We ran r2SCAN meta-GGA on In4S4TeSe [Imm2] (remark: without LO-TO splitting) and found that its top optical phonon is 345 cm⁻¹. We ran PET-MAD-S 1.6 (machine-learned potential) on CdZn3S3Te [P3m1] (remark: without LO-TO splitting) and found that its top optical phonon is 332 cm⁻¹. We ran r2SCAN+D3(BJ) on CsMgAgSe2 [Cmme] (on the lattice of CsMgAgS2) (remark: without LO-TO splitting) and found that its top optical phonon is 375 cm⁻¹. We ran r2SCAN meta-GGA on Cd5Se3Te2 [R3m] (+1.5% strain applied along the [0001] axis) (remark: without LO-TO splitting) and found that its top optical phonon is 192 cm⁻¹. We ran HSE06 hybrid DFT on 15R-carborundum (remark: without LO-TO splitting) and found that its top optical phonon is 960 cm⁻¹. In experiments on SiC (R3m), the highest zone-centre phonon is 965 cm⁻¹ (15R, Raman). When PbHgBe2Te4 [P3m1] is calculated with PET-MAD-S 1.6 (machine-learned potential) (remark: without LO-TO splitting), the top optical phonon is 439 cm⁻¹. When BeCd4SSe4 [Imm2] is calculated with DFT (PBEsol) (remark: without LO-TO splitting), the top optical phonon is 461 cm⁻¹. When CsY2TlSe4 [P-6m2] (+1% strain applied along the [0001] axis) is calculated with DFT (PBEsol) (remark: without LO-TO splitting), the top optical phonon is 225 cm⁻¹. We ran DFT (PBEsol) on zinc blende cuprous bromide (remark: without LO-TO splitting) and found that its top optical phonon is 145 cm⁻¹. When it is measured, the highest zone-centre phonon is 135 cm⁻¹ (77 K, inelastic neutron scattering). We ran r2SCAN meta-GGA on In2TeMoO8 [Cmmm] (remark: without LO-TO splitting) and found that its top optical phonon is 778 cm⁻¹. When CaPtWO6 [P312] is calculated with DFT (PBEsol) (remark: without LO-TO splitting), the top optical phonon is 746 cm⁻¹. We ran rVV10 on 2H-tantalum(IV) sulfide (-1.5% strain applied along the [1-100] axis) (remark: without LO-TO splitting) and found that its top optical phonon is 385 cm⁻¹. As measured, unstrained TaS2 (2H, P63/mmc) has a highest zone-centre phonon of 404 cm⁻¹ (single crystal, 300 K, Raman spectroscopy). We ran r2SCAN meta-GGA on hexagonal chromium disilicide (ε_biax = -2% in the (0001) plane) (remark: without LO-TO splitting) and found that its top optical phonon is 510 cm⁻¹. In the lab, unstrained CrSi2 (P6422) shows a highest zone-centre phonon of 456 cm⁻¹ (single crystal, 295 K, circularly polarised Raman). We ran MACE-MPA-0 (machine-learned potential) on Ir2RhAl3 [Cmmm] (biaxially strained by +2% in the (001) plane, cell otherwise fixed) (remark: without LO-TO splitting) and found that its top optical phonon is 298 cm⁻¹. When ScPd2Al3 [P6/mmm] is calculated with PET-OMat-S (machine-learned potential) (remark: without LO-TO splitting), the top optical phonon is 482 cm⁻¹. We ran r2SCAN meta-GGA on Ga3AlNAs3 [Pmm2] (remark: without LO-TO splitting) and found that its top optical phonon is 468 cm⁻¹. We ran DFT (PBEsol) on CaCdZn2S4 [Amm2] (-1.5% strain applied along the [100] axis) (remark: without LO-TO splitting) and found that its top optical phonon is 327 cm⁻¹. When BaMgO2 [P4/nmm] is calculated with DFT (PBEsol) (remark: without LO-TO splitting), the top optical phonon is 548 cm⁻¹. We ran r2SCAN meta-GGA on In2Al3As3P2 [Imm2] (at a pressure of 4 GPa) (remark: without LO-TO splitting) and found that its top optical phonon is 439 cm⁻¹. We ran SG4 on Ca2AlTaO6 [Fm-3m] (remark: without LO-TO splitting) and found that its top optical phonon is 911 cm⁻¹. We ran r2SCAN meta-GGA on Al5N3As2 [Cm] (remark: without LO-TO splitting) and found that its top optical phonon is 684 cm⁻¹. When LiS8 [P-1] is calculated with r2SCAN+D3(BJ) (remark: without LO-TO splitting), the top optical phonon is 713 cm⁻¹. We ran r2SCAN meta-GGA on PbSiC [P-3m1] (remark: without LO-TO splitting) and found that its top optical phonon is 1421 cm⁻¹. We ran r2SCAN meta-GGA on monoclinic barium plumbate [C2/m] (same cell size and shape as SrPbO3) (remark: without LO-TO splitting) and found that its top optical phonon is 638 cm⁻¹. When HfTaGe [Fmmm] is calculated with MACE-MPA-0 (machine-learned potential) (remark: without LO-TO splitting), the top optical phonon is 195 cm⁻¹. When BaCdPH [P63mc] is calculated with PET-OMat-S+D3(BJ) (machine-learned potential) (remark: without LO-TO splitting), the top optical phonon is 1192 cm⁻¹. We ran r2SCAN meta-GGA on TiIrBi [F-43m] (remark: without LO-TO splitting) and found that its top optical phonon is 204 cm⁻¹. When Y3Pt2Zn [P4/mmm] (same cell size and shape as Y3Co2Zn) is calculated with MACE-MPA-0 (machine-learned potential) (remark: without LO-TO splitting), the top optical phonon is 176 cm⁻¹. We ran r2SCAN meta-GGA on SnO2 [Pbca] (remark: without LO-TO splitting) and found that its top optical phonon is 766 cm⁻¹. As measured, SnO2 (rutile, P42/mnm) has a highest zone-centre phonon of 779.5 cm⁻¹ (powder, 80 K, Raman spectroscopy). We ran DFT (PBEsol) on Ge2SiN4 [Fd-3m] (ε_biax = +1% in the (111) plane) (remark: without LO-TO splitting) and found that its top optical phonon is 835 cm⁻¹. We ran MACE-MPA-0 (machine-learned potential) on LiYSTe [P3m1] (remark: without LO-TO splitting) and found that its top optical phonon is 362 cm⁻¹. When PdCu [P4/mmm] (same cell size and shape as AuCu) is calculated with AM05 (remark: without LO-TO splitting), the top optical phonon is 196 cm⁻¹.